First-principles data

When Cs<sub>2</sub>Na<sub>3</sub>LiBiAs (space group Pm, no. 6) is calculated with PET-OMat-S (machine-learned potential), the volume per atom is 36.9 Å³ per atom.
We ran PET-MAD-S 1.6 (machine-learned potential) on TlInSeBr6 (space group I-4) and found that its volume per atom is 31.6 Å³ per atom.
We ran DFT (LDA) on InAl<sub>3</sub>PAs<sub>3</sub> (space group Pmm2, no. 25) (P = 4 GPa) and found that its volume per atom is 21.8 Å³ per atom.
We ran r²SCAN+SOC on Ti<sub>2</sub>VBi (space group P4/mmm, no. 123) and found that its volume per atom is 17.7 Å³ per atom.
When PbGeSn2S3Se (space group Pm) is calculated with PET-OMat-S (machine-learned potential), the volume per atom is 26.1 Å³ per atom.
When Y<sub>2</sub>CS (space group R-3m, no. 166) is calculated with DFT-r2SCAN, the volume per atom is 19.0 Å³ per atom.
We ran DFT-HSE06 on La<sub>4</sub>Ga<sub>2</sub>N (space group I4/mmm, no. 139) and found that its volume per atom is 28.2 Å³ per atom.
In the lab, AgInSe2 (I-42d) shows a volume of 27.27 Å³/atom (diffraction). We ran MS-PBEl on tetragonal AgInSe<sub>2</sub> and found that its volume per atom is 28.5 Å³ per atom.
When AlPbP (space group P3m1, no. 156) is calculated with SCAN+rVV10, the volume per atom is 25.4 Å³ per atom.
When Fe5Sn (space group P-3m1) is calculated with DFT-HSE06, the volume per atom is 13.8 Å³ per atom.
When Ge<sub>3</sub>N<sub>4</sub> (space group I-43d, no. 220) is calculated with PET-OMat-S (machine-learned potential), the volume per atom is 11.6 Å³ per atom.
We ran DFT (LDA) on In<sub>2</sub>Ga<sub>2</sub>AsP<sub>3</sub> (space group Pm, no. 6) and found that its volume per atom is 22.8 Å³ per atom.